When calcium copper oxide (CaCuO2) (C2/m) is calculated with r²SCAN+U, the shear modulus is 60 GPa and the Young's modulus is 154 GPa.
Measurements on TlSbO3 (P6322) find a volume of 17.40 Å³/atom (diffraction). When TlSbO3 (P-31c) is calculated with r²SCAN+rVV10, the volume is 17.2 Å³/atom.
We ran r²SCAN on the (201) surface plane of barium tin germanide (Ba3Sn4Ge2) (C2/m) and found that its surface energy is 0.47 J/m2.
When copper silver phosphide (Cu5AgP2) (P31m) is calculated with r²SCAN+rVV10, the density is 7.75 g/cm³, the energy above competing phases is 94 meV/atom, the cohesive energy is 3.86 eV/atom and the states at Fermi level is 0.21 per eV per atom.
We ran r²SCAN+rVV10 on Zn3AlSb3 (C2/c) and found that its energy of formation is -0.06 eV/atom.
We ran r²SCAN on the (221) surface of FeIr3 (Pm-3m) and found that its work function is 4.99 eV.
When CaCuSF (P4/nmm) is calculated with HSE, the calculated least direct gap is 2.90 eV.
When CuNiCoFeO4 (P2/c) is calculated with r²SCAN+U, the net moment is 0.00 μB/atom.
When La2VO5 (P21/m) is calculated with r²SCAN+U, the energy of formation is -3.37 eV/atom.
When hafnium oxide (Hf3O5) (P21/m) is calculated with r²SCAN, the energy of formation is -3.50 eV/atom.
We ran r²SCAN on zinc zirconium nitride (ZnZrN) (P3m1) and found that its energy of formation is -0.67 eV/atom.
As measured, BiFeO3 (R3c) has a volume of 12.46 Å³/atom (298 K, diffraction). We ran HSE on alpha-BiFeO3 and found that its volume is 12.6 Å³/atom.
We ran HSE on calcium molybdenum oxide (CaMoO3) (P-1) and found that its calculated least direct gap is 1.24 eV.
We ran r²SCAN on Hf2TaC2N (P4/nmm) and found that its bulk modulus is 285 GPa.
We ran r²SCAN+rVV10 on GdBrCl (P63mc) and found that its net moment is 0.00 μB/atom.
We ran r²SCAN on europium dysprosium silicide (Eu3Dy2Si3) (Cmm2) (remark: 4f moments left out; the magnetic order is undecided) and found that its largest atomic moment is 6.87 μB, its magnetisation is 1.22 T, its size of the spin polarisation at Fermi level is 59 % and its lead of parallel spins over the best other order is 0.0 meV per magnetic atom.
When indium titanium nitride (InTi4N5) (R-3m) is calculated with r²SCAN, the density is 6.18 g/cm³, the energy above competing phases is 151 meV/atom, the cohesive energy is 5.96 eV/atom and the states at Fermi level is 0.36 per eV per atom.
When cobalt gallium oxide (CoGa6O) (P-4) is calculated with r²SCAN, the net moment is 0.00 μB/atom.
When nickel iron chromium oxide (NiFe2CrO6) (R3) is calculated with r²SCAN, the volume is 9.7 Å³/atom.
When the (1-11) surface plane of manganese iron boride (MnFeB) (C2/m) is calculated with r²SCAN, the surface energy is 2.72 J/m2.
We ran r²SCAN on iron aluminum silicide (Fe3Al2Si) (P-3m1) (remark: the magnetic order is undecided) and found that its largest atomic moment is 1.12 μB, its magnetisation is 0.00 T, its size of the spin polarisation at Fermi level is 0.00 % and its lead of parallel spins over the best other order is -2 meV per magnetic atom.
When the Hf-W-Ru compound HfWRu (P3m1) is calculated with r²SCAN, the net moment is 0.00 μB/atom.
When LiMn3Te4 (Pm-3m) is calculated with r²SCAN, the density is 5.85 g/cm³, the energy above competing phases is 88 meV/atom, the cohesive energy is 3.13 eV/atom and the states at Fermi level is 0.22 per eV per atom.
When the (110) surface of Ta4Mn5CoAl2 (C2/m) is calculated with r²SCAN, the surface energy is 2.62 J/m2.
When LuY3Cu4Ge2Si2 (Cmcm) is calculated with r²SCAN+rVV10, the shear modulus is 63 GPa and the Young's modulus is 157 GPa.
When Y2Zn2Se5 (P42/nmc) is calculated with r²SCAN+rVV10, the volume is 24.0 Å³/atom.
When MgNiFeRuO6 (R3) is calculated with r²SCAN+U, the volume is 10.3 Å³/atom.
We ran r²SCAN on copper cobalt selenide (CuCo2Se2) (P-4m2) and found that its energy of formation is -0.05 eV/atom.
We ran HSE on Cs4Ag2VPS8 (C2) and found that its density is 3.46 g/cm³ and its energy above competing phases is 9 meV/atom.
We ran r²SCAN+rVV10 on Na12Mg2W3O17 (P-1) and found that its net moment is 0.00 μB/atom.
When AgAsSe3 (P21) is calculated with r²SCAN+rVV10, the calculated band gap is 0.08 eV.
When yttrium silicide (Y7Si3) (P63mc) is calculated with r²SCAN, the energy of formation is -0.60 eV/atom.